Calculated properties

r2SCAN gives YC$_{3}$O$_{6}$H$_{3}$ (#160) a calculated smallest direct gap of 4.375 eV.
HSE06@PBE predicts that a sheet of GaAsP2 (+1.5% uniaxial strain along a shortest lattice vector, other dimensions held) has a calculated smallest direct gap of 1.170 eV.
mBJ predicts that YInTaNbO8 (P2) has a calculated smallest direct gap of 4.596 eV.
PBEsol0 predicts that In$_{3}$GaN$_{4}$ (#156) has a calculated smallest direct gap of 1.627 eV.
LDA gives Mo2SSe3 (P-6m2) (+1.5% biaxial strain in the (0001) plane, other dimensions held) a calculated smallest direct gap of 0.731 eV.
PBE predicts that CdZn$_{4}$S$_{4}$Se (#160) (+1.5% (0001) biaxial strain, out-of-plane dimension fixed) has a calculated smallest direct gap of 1.382 eV.
In the lab, unstrained GaAs (F-43m) shows a band gap of 1.42 eV (300 K, bulk). PBEsol0 gives wurtzite GaAs (P63mc) (+2.4% biaxial strain in the (0001) plane, other dimensions held) a calculated smallest direct gap of 1.321 eV.
rev-vdW-DF2 predicts that ScGe$_{2}$SbTe$_{5}$ (#156) (under biaxial strain of -0.5% in the (0001) plane) has a calculated smallest direct gap of 0.389 eV.
RPBE gives Pb$_{2}$HfTiO$_{6}$ (#107) (under biaxial strain of -1% in the (100) plane) a calculated smallest direct gap of 2.568 eV.
r2SCAN gives a free-standing 2D crystal of TiPt$_{2}$S$_{2}$Se$_{4}$ (-2% uniaxial strain along the shortest lattice vector) a calculated smallest direct gap of 0.767 eV.
r2SCAN gives Al$_{4}$P$_{3}$Bi (#38) (remark: doubtful: the gap is so narrow that the bands may be crossed or inverted) a calculated smallest direct gap of 0.366 eV.
HSE03 predicts that cubic Na3SbSe4 (I-43m) (+2% biaxial strain in the (001) plane) has a calculated smallest direct gap of 1.653 eV.
PBE0@PBE gives LaTaO4 (I-4m2) (on the lattice of YTaO4) a calculated smallest direct gap of 5.296 eV.
Experimentally, Al0.5In0.5P (alloy, F-43m) has a smallest direct gap of 2.61 eV (film, 6e+17 carriers per cm³, p-type cladding layer in laser structure, photoreflectance). HSE06 gives InAlP$_{2}$ (#115) (uniaxial strain ∥ [001]: +2%, transverse dimensions constant) a calculated smallest direct gap of 2.391 eV.
In the lab, unstrained GeBi4Te7 (P-3m1) shows a band gap of 0.22 eV (0 K, intrinsic conductivity against temperature). rVV10 gives GeBi$_{4}$Te$_{7}$ (#164) ([1-100] axis strained uniaxially by -2.25%) a calculated smallest direct gap of 0.403 eV.
PBE+SOC predicts that scandium trifluoride (#164) (pressure: 12 GPa) has a calculated smallest direct gap of 5.996 eV.